First-principles data

At the DFT-PBEsol level, B2CSe [I-42d] (pressurized to 5 GPa) shows a computed energy gap of 0.56 eV.

According to vdW-DF-cx, LiTaIrAl [F-43m] has a computed energy gap of 0.43 eV.

According to DD-PBE0, the rubidium scandium chloride RbSc2Cl7 [Cmmm] has a computed energy gap of 5.00 eV.

At the DFT-r2SCAN level, Ag2CuSbSe4 [I-42m] (on the lattice of Ag2CuSbS4) shows a computed energy gap of 0.00 eV.

At the evGW@r2SCAN level, the scandium bismuth oxide ScBiO4 [C2/c] shows a computed energy gap of 2.88 eV.

At the ωB97X level, ilmenite-type MgGeO3 [R-3] shows a computed energy gap of 11.11 eV. Measurements on MgGeO3 (Pbca) find an optical gap of 5.68 eV (polycrystal, 295 K, diffuse reflectance).

According to DFT-HSE06, intermetallic Ni3InSn2 [P6/mmm] (under biaxial strain of +3% in the (0001) plane, other dimensions fixed) has a computed energy gap of 0.00 eV.

According to DSH, CdHgC4N4Se2S2 [C2] has a computed energy gap of 4.86 eV.

According to DFT-HSE06, BePbGe2P4 [I-4] has a computed energy gap of 0.00 eV.

At the DFT-HSE06 level, the magnesium cadmium selenide MgCdSe2 [P-4m2] ((100) in-plane biaxial strain of -1.5%) shows a computed energy gap of 2.34 eV.

According to GW (G₀W₀@r2SCAN), LiNa2SbSeS3 [Cm] has a computed energy gap of 3.44 eV.

At the HISS level, Ba4BiAs3O10 [P1] (keeping the Ba4BiSb3O10 lattice) shows a computed energy gap of 3.84 eV.

According to DFT-HSE06, the hafnium niobium carbide HfNb3C4 [Cmmm] has a computed energy gap of 0.00 eV.

At the DFT-PBEsol level, zinc-blende cobalt mononitride (pressurized to 3 GPa) shows a computed energy gap of 0.00 eV.

At the DFT (LDA) level, CaAgSiGe2 [I4mm] shows a computed energy gap of 0.00 eV.

According to DFT-HSE06, kagome-staircase nickel orthovanadate has a computed energy gap of 3.68 eV. In experiments on Ni3V2O8 (Cmce), the band gap is 2.35 eV (Kagome staircase, commensurate antiferromagnetic state, single crystal, 1.6 K, optical absorption).

At the DFT-r2SCAN level, the barium hafnium zirconium nitride Ba2HfZrN4 [I-4] shows a computed energy gap of 2.65 eV.

According to DFT-HSE06, the indium iron fluoride InFeF6 [P-1] (-1.5% [11-20] uniaxial strain, lateral dimensions fixed) has a computed energy gap of 5.11 eV.

According to DFT-HSE06, the barium gold arsenide Ba2AuAs [R-3m] has a computed energy gap of 1.11 eV.

According to HSE06+D3, TeP2O6F2 [P-3] ((0001) in-plane biaxial strain of -1%) has a computed energy gap of 5.22 eV.

At the DFT-HSE06 level, the zirconium tungsten carbide Zr2W2C3 [Imm2] shows a computed energy gap of 0.00 eV.

According to sX-LDA, LiCaBN2 [I-4m2] has a computed energy gap of 2.82 eV.

According to DD-r2SCANH, F (elemental fluorine) [Cmce] (pressurized to 2 GPa) has a computed energy gap of 12.13 eV.

At the DD-RSH-CAM level, RbPbIrH6 [P3m1] shows a computed energy gap of 3.57 eV.